Computed values

| Crystal | Symmetry | Functional | Mean linear thermal expansion at 300 K in the full quasi-harmonic approximation by HSE06 [10⁻⁶/K] | measured |
|---|---|---|---|---|
| CaRu$_2$C$_2$ | Fddd | fully quasi-harmonic phonons in HSE06 (with r2SCAN's k-mesh correction) | 5.4 | - |
| FeB-type HfSi | Pnma | fully quasi-harmonic phonons in HSE06 (with r2SCAN's k-mesh correction) | 7.5 | - |
| cubic dimagnesium silicide | - | fully quasi-harmonic phonons in HSE06 (with r2SCAN's k-mesh correction) | 14.6 | linear thermal expansion coefficient 11.5 10⁻⁶/K (300 K) |
| Hf$_2$ZrSi$_2$ | P4/mbm | fully quasi-harmonic phonons in HSE06 (with r2SCAN's k-mesh correction) | 7.1 | - |
| Sr$_3$GaN$_3$ | P6$_3$/m | fully quasi-harmonic phonons in HSE06 (with r2SCAN's k-mesh correction) | 13.3 | - |
| Mg2ZnTe3 | Cc | fully quasi-harmonic phonons in HSE06 (with r2SCAN's k-mesh correction) | 6.9 | - |
| Zr$_3$Cu$_4$Si$_4$ | Immm | fully quasi-harmonic phonons in HSE06 (with r2SCAN's k-mesh correction) | 10.5 | - |
| Y2CdN | Cmcm | fully quasi-harmonic phonons in HSE06 (with r2SCAN's k-mesh correction) | 11.8 | - |
| gahnite (zinc aluminate) | - | fully quasi-harmonic phonons in HSE06 (with r2SCAN's k-mesh correction) | 5.9 | linear thermal expansion coefficient 8.72 10⁻⁶/K (spinel) |